isoferroplatinum (FePt₃), under biaxial strain of +0.8% in the (001) plane
functional: GGA-PBEsol
remark: not the ground state
lowest zone-center optical phonon frequency (negative if imaginary): 104.3 1/cm

paraelectric BaAl₂O₄, strained +3.6% in shear between [11̄00] and [0001]
functional: DD-PBE0
computed lowest direct band-gap energy E_dir: 7.511 eV
experiment: unstrained BaAl2O4 (P63): band gap = 5.8 eV (approximate)

Ba2MgCu in R3m
functional: r²SCAN
N(E) within ~0.2 eV of EF: 0.867 states/eV per atom
Fermi velocity averaged over the Fermi surface: 3.692 10⁵ m/s

Na₂LiAu₃C₆ in R32
functional: GGA-PBEsol
G_Hill: 19.20 GPa
Young's modulus E in the Hill approximation: 49.50 GPa
max. Γ phonon freq. (computed cell): 1989 1/cm
ΔE_mix vs. P6̄m2 LiAuC₂ and P6̄m2 NaAuC₂: 3.179 meV per atom
ν (Hill average): 0.289

MoP in P6̄m2
functional: HSE12s
computed bandgap: 0.00 eV
experiment: band gap = 0 eV (a metal, no gap)

Sr2CdI6 in P-31m, at 1.5 GPa
functional: HSE06+BSE
BSE refractive index at 589 nm: 2.266

AuSnBi in F4̄3m
functional: r²SCAN
ρ: 10.69 g/cm³
mean distance to the closest neighbouring atom: 2.980 Å
a-axis length: 6.883 Å
⟨d⟩ from the Au site to its 8 NNs: 2.980 Å

CsK₄CuO₂Se in P4/mmm
functional: mBEEF
remark: doubtful
hole effective mass (harmonic mean over directions): 3.974 m₀